alpha-cristobalite silica (001) surface, thickness t = 8.8 Å
functional: LDA
calculated smallest direct gap: 3.700 eV
expt.: bulk SiO2 (P42/mnm): optical gap 8.75 eV (single crystal, 290 K, optical absorption threshold)